{"compound": "CdIn2Se4", "space_group": "Aem2", "method": "DFT (PBE)", "total energy with respect to the I-42m-ordered phase [meV per atom]": 8.209}
{"compound": "Hf₂Nb₃N₅", "space_group": "R-3m", "method": "DFT (PBE)", "remark": "doubtful: it includes the strain energy of another functional's geometry", "E_f [eV atom⁻¹]": -1.45}
{"compound": "hexagonal BN", "system": "+1.2% uniaxial strain along [11-20]", "method": "rev-vdW-DF2", "atomic volume [Å3/atom]": 9.1, "expt.": "unstrained BN (P63/mmc): volume = 9.04 Å³/atom (diffraction)"}
{"compound": "CuBi₂O₆", "space_group": "P4₂/mnm", "method": "DFT (PBE)", "remark": "doubtful", "N(E) within ~0.4 eV of EF [states/eV per atom]": 0.478}
{"compound": "CaB3C3", "space_group": "R3m", "method": "DFT (PBEsol)", "elastic constant C33 [GPa]": 240.6, "elastic constant C44 [GPa]": 55.61}
{"compound": "YScIn2N4", "space_group": "P-1", "method": "DFT-LDA", "remark": "doubtful: it includes the strain energy of another functional's geometry", "total energy with respect to the C2/m-ordered phase [meV per atom]": 11.41}
{"compound": "zinc-blende InBi", "method": "SevenNet-0 (machine-learned potential)", "bulk elastic modulus [GPa]": 33}
{"compound": "KNbO3", "space_group": "Amm2", "system": "started as Amm2", "method": "MACE-MPA-0 (machine-learned potential)", "E − E(R3m) [meV per atom]": 0.01}
{"compound": "α-NaOH", "space_group": "Cmcm", "method": "revPBE", "calculated smallest direct gap [eV]": 3.118}
{"compound": "TaWN₂", "space_group": "Pmm2", "system": "+1% biaxial strain in the (010) plane", "method": "DFT (r2SCAN)", "atomic volume [Å3/atom]": 10.6}
{"compound": "LiSbS₂", "space_group": "C2/c", "system": "+0.8% uniaxial strain along [010]", "method": "DFT (PBEsol)", "remark": "doubtful", "distance from antimony to the closest atom in its first coordination shell [angstrom]": 2.570, "distance from antimony to the furthest atom in its first coordination sphere [angstrom]": 2.825}
{"compound": "VTe2", "system": "sheet", "method": "DFT-LDA", "remark": "doubtful", "N(E) within ~0.2 eV of EF [states/eV per atom]": 0.895, "largest local magnetic moment (spin contribution) [μB]": 0.061}
{"compound": "La₆Co₁₂PdZn₄", "space_group": "Im-3m", "method": "DFT (PBE)", "lattice parameter a [angstrom]": 9.265}
{"compound": "Pd₃Ni₃GeSi₂", "space_group": "P-6", "method": "rSCAN", "atomic volume [Å3/atom]": 12.8}
{"compound": "vacancy-ordered double perovskite Rb₂HfCl₆", "space_group": "Fm-3m", "method": "DFT (r2SCAN)", "atomic volume [Å3/atom]": 29.4}
{"compound": "low cristobalite (SiO₂)", "system": "at 12 GPa", "method": "DFT (PBEsol)", "static relative permittivity": 5.2, "expt.": "SiO2 (cristobalite, P41212) at ambient pressure: static permittivity = 3.81 (ceramic, microwave frequency)"}